Calculated properties

1. Fe3SnS2 (P63/mmc): rVV10 (remark: without LO-TO splitting) highest-frequency Γ mode without LO–TO splitting 344 cm^-1
2. La3Ni2C6 (I4/mmm): GGA-PBEsol (remark: without LO-TO splitting) highest-frequency Γ mode without LO–TO splitting 655 cm^-1
3. C5H4N2O3S2 (P-1): r2SCAN+D3(BJ) (remark: without LO-TO splitting) highest-frequency Γ mode without LO–TO splitting 3560 cm^-1
4. CaAuHg3 (I4mm): r²SCAN (remark: without LO-TO splitting) highest-frequency Γ mode without LO–TO splitting 136 cm^-1
5. Fr4HgP2 (R-3m): PET-MAD-S 1.6 (machine-learned potential) (remark: without LO-TO splitting) highest-frequency Γ mode without LO–TO splitting 329 cm^-1
6. V7Rh (Im-3m): PET-OMAD-S (machine-learned potential) (remark: without LO-TO splitting) highest-frequency Γ mode without LO–TO splitting 294 cm^-1
7. CuHgScTe3 (Cm): GGA-PBEsol (remark: without LO-TO splitting) highest-frequency Γ mode without LO–TO splitting 247 cm^-1
8. PdRu8 (I4/mmm): GFN1-xTB (tight binding) (remark: without LO-TO splitting) highest-frequency Γ mode without LO–TO splitting 207 cm^-1
9. wurtzite carborundum, started as wurtzite: GGA-PBEsol (remark: without LO-TO splitting) highest-frequency Γ mode without LO–TO splitting 826 cm^-1 [lab value: SiC (3C (zinc blende), F-43m): highest zone-centre phonon = 797.5 cm⁻¹ (292 K, FTIR reflectance)]
10. ordered GaSe0.5S0.5 (P-6m2): r2SCAN+D3(BJ) (remark: without LO-TO splitting) highest-frequency Γ mode without LO–TO splitting 353 cm^-1 [lab value: GaSe0.5S0.5 (alloy, layered hexagonal, P63/mmc): highest zone-centre phonon = 340 cm⁻¹ (Raman spectroscopy)]
11. Bi2Sb2Se3Te3 (P2/m): rVV10 (remark: without LO-TO splitting) highest-frequency Γ mode without LO–TO splitting 163 cm^-1
12. MgHg2F6 (P-31m): CHGNet 0.3.0 (machine-learned potential) (remark: without LO-TO splitting) highest-frequency Γ mode without LO–TO splitting 414 cm^-1